r2SCAN gives NpP (P63/mmc) (remark: doubtful: it relaxed to a cell whose proportions differ from the given one's by over 8%) a density of states within about 0.2 eV of the Fermi level of 0.321 states/eV per atom, a mean Fermi velocity of 1.487 10⁵ m/s, a spin polarisation near the Fermi level of 99.15 % and a largest spin moment on one atom of 3.899 μB. When NpP (Fm-3m) is measured, the ordered moment is 2.2 μB (for Np). PBEsol+SOC gives Pt2NiCo3 (C2/m) a magnetic moment of 1.09 μB per atom. PBEsol+SOC gives Mn2InGe (P4/mmm) a magnetic moment of 0.94 μB per atom. SCAN+rVV10 gives In2BiO5 (C2/c) a density of states within about 0.4 eV of the Fermi level of 0.257 states/eV per atom. evGW0@r2SCAN gives Sr2Ta2O7 (C2/m) a theoretical smallest direct gap of 6.824 eV. In experiments on Sr2Ta2O7 (Cmcm), the band gap is 4.6 eV. PBEsol gives NaCu2VS4 (P-42m) (remark: doubtful) a hole mass (harmonic mean over directions) of 0.792 m_e. HSE06 gives Mo4AlGeC2 (P-6m2) ((10-10) in-plane biaxial strain of +1.2%) a volume of 13.3 Å³ per atom. r2SCAN gives KPtF3 (Pm-3m) (remark: doubtful) a volume of 16.1 Å³ per atom. PBEsol predicts that Y2Fe3CoGe4 (C222) has a formation energy of -0.59 eV per atom. PBEsol+DMFT gives Cu2CoAl2 (I4/mmm) a largest lasting moment of a d shell in the paramagnet of 0.755 μB, a largest instantaneous moment of a d shell of 1.512 μB and a mass enhancement of the quasiparticles of 2.101. SCAN+rVV10 predicts that Sr2TeCl2 (R-3m) has an electron effective mass of 0.57 electron masses. HSE06 gives Ir2Ga5 (C2/c) (-3% uniaxial deformation along [010], cell otherwise fixed) a theoretical band gap of 0.00 eV.